Calculated properties

We ran DFT-r2SCAN on Ba₃Sn₂ intermetallic (space group P4₃2₁2) (+1% uniaxial strain along [001]) and found that its energy relative to the unstrained cell is 0.455 meV/atom and its uniaxial stress, positive in tension is 0.433 GPa.

We ran EAM (force field) on Cu (space group Fm3̄m) and found that its volume is 12 Å³/atom. In experiments on it, the volume is 11.58 Å³/atom (diffraction).

We ran DFT-r2SCAN on AlN (space group P63mc) (on the lattice of NbN) and found that its lowest optical phonon at the zone centre (negative if imaginary) is 59.54 cm⁻¹.

When NbSeS (space group P6̄m2) is calculated with rev-vdW-DF2, the volume is 21 Å³/atom.

When manganese platinum cobalt boride (MnPt₂CoB₂) (space group Cm) (on the lattice of MnFe2CoB2) is calculated with DFT-PBEsol, the density of states within about 0.2 eV of the Fermi level is 0.774 states/eV per atom, the spin polarisation near the Fermi level is -29.19 % and the largest spin moment on one atom is 1.228 μB.

We ran GFN1-xTB (tight binding) on a sheet of PbSe (+1.2% biaxial strain in its plane) and found that its energy relative to the unstrained cell is 3.739 meV/atom and its mean in-plane stress, positive in tension is 1.158 N/m.

When ZnTe (space group F-43m) (+0.5% biaxial strain in the (110) plane) is calculated with DFT-PBEsol (remark: without LO-TO splitting), the highest zone-center phonon is 180 cm-1. Experimentally, unstrained ZnTe (zinc blende, F-43m) has a highest zone-centre phonon of 177 cm⁻¹ (single crystal, 300 K, off-resonance Raman).

We ran PET-OMat-S+D3(BJ) (machine-learned potential) on AlBNP (space group P6̄m2) (+1.5% biaxial strain in the (0001) plane, other dimensions held) (remark: without LO-TO splitting) and found that its highest zone-center phonon is 978 cm-1.